Computed values

Task: estimate the HSE06 result for Ag2Ba(11-20) (space group P6/mmm, hexagonal) (thickness t = 14.4 Å).
Answer: computed electronic band gap 0.00 eV

Task: estimate the r2SCAN result for the (0001) surface of Pt3Pd (space group P63/mmc) (9.3 Å film).
Answer: computed electronic band gap 0.00 eV

Task: estimate the HSE06 result for AlAu2La2(101) (space group P4/mbm, tetragonal) (thickness t = 10.8 Å).
Answer: computed electronic band gap 0.00 eV

Q: What does HSE06 give for Mo2Ta5(0001) (space group R-3m, rhombohedral) (thickness t = 6.5 Å)?
A: The computed electronic band gap is 0.00 eV.

Q: What does B1WC give for wurtzite CdO (space group P63mc)?
A: The computed electronic band gap is 0.90 eV.
As measured, CdO (Fm-3m) has an optical gap of 2.5 eV.

Task: estimate the HISS result for the (100) surface of Ag2CuSbSe4 (space group I-42m) (14.3 Å film).
Answer: computed electronic band gap 0.00 eV

Task: estimate the r2SCAN result for the (10-10) surface of PtPd2Au (space group R-3m) (8.0 Å film).
Answer: computed electronic band gap 0.00 eV

Task: estimate the r2SCAN result for InZr4C2S(11-20) (space group P-6m2, hexagonal) (thickness t = 8.4 Å).
Answer: computed electronic band gap 0.00 eV

Task: estimate the WC result for SnRh3(100) (space group I4/mmm, tetragonal) (thickness t = 5.9 Å).
Answer: computed electronic band gap 0.00 eV

Q: What does HSE06 give for RuV3(110) (space group Fm-3m, cubic) (thickness t = 4.2 Å)?
A: The computed electronic band gap is 0.00 eV.

Q: What does HSEsol give for a (001) film of Ir2Rh (about 11 Å thick)?
A: The computed electronic band gap is 0.00 eV.

Q: What does HSE06 give for TiKO6I (space group P312, trigonal)?
A: The computed electronic band gap is 3.74 eV.

Task: estimate the PBEsol result for a sheet of HfZr3S8 (space group P2/m) (2 layers).
Answer: computed electronic band gap 1.04 eV

Task: estimate the HSE06 result for LuO2 (space group C2/m).
Answer: computed electronic band gap 5.90 eV

Task: estimate the HSE06 result for L12 Pt3Mg(111) (thickness t = 4.5 Å).
Answer: computed electronic band gap 0.00 eV

Q: What does HISS give for Mo2TaCN2(11-20) (space group P-6m2, hexagonal) (thickness t = 7.2 Å)?
A: The computed electronic band gap is 0.00 eV.

Task: estimate the LDA result for CdZnTe2 (space group Pmc21).
Answer: computed electronic band gap 0.65 eV

Q: What does HSE06 give for InAuNi2(100) (space group I-4m2, tetragonal) (thickness t = 5.7 Å)?
A: The computed electronic band gap is 0.00 eV.

Task: estimate the HSE06+D3(BJ) result for InBi2Se4 (space group R-3m).
Answer: computed electronic band gap 0.00 eV

Task: estimate the HSE06 result for CoPrGe3 (space group I4mm, tetragonal).
Answer: computed electronic band gap 0.00 eV

Task: estimate the HSEsol result for a (110)-oriented film of InAu2Th (ca. 12 Å thick, outermost gold exchanged for silver).
Answer: computed electronic band gap 0.00 eV

Q: What does HSE06 give for HfGeS (space group P4/nmm, tetragonal)?
A: The computed electronic band gap is 0.00 eV.

Q: What does HSE06 give for a 2D sheet of SnCl2 (space group C2/m, monoclinic) (1L)?
A: The computed electronic band gap is 3.14 eV.
In the lab, bulk SnCl2 (Pnma) shows a band gap of 3.9 eV (300 K, diffuse reflectance).

Q: What does HSE06 give for the (11-20) surface of Ru3Ir2Ni (space group P3m1) (5.4 Å film)?
A: The computed electronic band gap is 0.00 eV.

Q: What does PBEsol give for AgNa2Cl3(100) (space group Immm, orthorhombic) (thickness t = 7.9 Å)?
A: The computed electronic band gap is 2.06 eV.

Q: What does HSE06 give for Ti4BiSb3 (space group R3)?
A: The computed electronic band gap is 0.00 eV.

Q: What does r2SCAN+SOC give for Pd5Rh(110) (space group P4/mmm, tetragonal) (thickness t = 7.7 Å)?
A: The computed electronic band gap is 0.00 eV.

Q: What does HSE06 give for Sr3NaSb2H(010) (space group Immm, orthorhombic) (thickness t = 12.2 Å)?
A: The computed electronic band gap is 0.51 eV.

Q: What does PBEsol give for the (001) surface of CoNi2Al2 (space group I4/mmm) (14.4 Å film)?
A: The computed electronic band gap is 0.00 eV.

Q: What does HISS give for a (11-20)-oriented film of AlGa2Ni2 (about 8 Å thick, orientation given in the ordered crystal's axes, with tin in place of the outermost aluminum)?
A: The computed electronic band gap is 0.00 eV.

Task: estimate the HSE06 result for Ni2PtCoFe2(110) (space group P4mm, tetragonal) (thickness t = 3.6 Å).
Answer: computed electronic band gap 0.00 eV

Task: estimate the r2SCAN result for Al2Rh2Ge (space group P-3m1, trigonal).
Answer: computed electronic band gap 0.00 eV